Task: estimate the DFT (PBE) result for HfMoTi2O8 (hafnium molybdenum titanium oxide) (space group P422, #89).
Answer: net spin moment 0.17 Bohr magnetons per atom

Q: What does r2SCAN+D3(BJ) give for CuSn3O4 (copper tin oxide) (space group P4mm, #99) (under biaxial strain of +0.8% in the (001) plane)?
A: The cell length a is 3.833 Å, the lattice constant c is 8.960 Å, the density is 6.100 g/cm3, the mean NN distance is 2.123 Å, the minimum distance from Sn to its nearest neighbors is 2.215 Å and the largest Sn–ligand distance in the first coordination shell is 2.239 Å.

Task: estimate the PBE+U result for Ca7NiIr2O12 (calcium nickel iridium oxide) (space group R32, #155).
Answer: formation energy from the elements -2.55 eV atom⁻¹

Task: estimate the optB88-vdW result for Mg4O8SiSn (space group F-43m, #216).
Answer: average volume per atom 10.8 Å³ per atom

Q: What does rigid-ion Morse (force field) give for ordered Mg0.5Zn0.5O (space group P3m1, #156)?
A: The average volume per atom is 11.8 Å³ per atom.

Q: What does PET-OMAD-S+D3(BJ) (machine-learned potential) give for beta-N4Si3 (under biaxial strain of +2% in the (11-20) plane)?
A: The average volume per atom is 10.6 Å³ per atom.
As measured, unstrained N4Si3 (P63/m) has a volume of 10.39 Å³/atom (200 K, diffraction).

Task: estimate the PBE+D3(BJ) result for chalcopyrite InLiSe2.
Answer: calculated minimum direct energy gap 1.633 eV
Measurements on InLiSe2 (Pna21) find a band gap of 2.83 eV (298 K).

Q: What does DFT (PBE) give for rock-salt InTe (pressure: 6 GPa)?
A: The average volume per atom is 27.7 Å³ per atom.
When InTe (Fm-3m) at ambient pressure is measured, the volume is 29.22 Å³/atom (diffraction).